DFT results

Q: What does r2SCAN give for the AlCoRhRu (11-20) surface (P3m1) (8.2 Å thin film)?
A: The surface energy is 2.27 J/m2.

Q: What does r2SCAN give for a sheet of ordered Hf0.8Zr0.2S1.6Te0.4?
A: The electron affinity is 4.98 eV.

Q: What does PBEsol give for the Sr3As2 (100) surface (Immm) (9.1 Å thin film)?
A: The work function is 2.92 eV.

Task: estimate the r2SCAN result for the (11-20) surface of Ti4SiC2As (P-6m2) (4.6 Å film).
Answer: density of states within about 0.2 eV of the Fermi level 0.414 states/eV per atom

Task: estimate the r2SCAN result for a gallium-on-lithium substitution in Mg2BaLi2Si2 (R-3m) (1 in every 14 substituted).
Answer: substitution energy 0.21 eV

Experiment gives Bi1.5In0.5Se3 (alloy, R-3m) a band gap of 0.6 eV (film, optical).
Task: estimate the HSE12s result for the InBi3Se6 (100) surface (Cmc21) (11.5 Å thin film).
Answer: calculated band gap 2.05 eV

Q: What does PBEsol give for the ordered Cd0.2Hg0.8Te (100) surface (Imm2) (9.2 Å thin film)?
A: The surface energy is 0.19 J/m2.

Task: estimate the vdW-DF3-opt1 result for the (110) surface of VPd2Cu (P4/mmm) (9.6 Å film).
Answer: density of states within about 0.2 eV of the Fermi level 0.848 states/eV per atom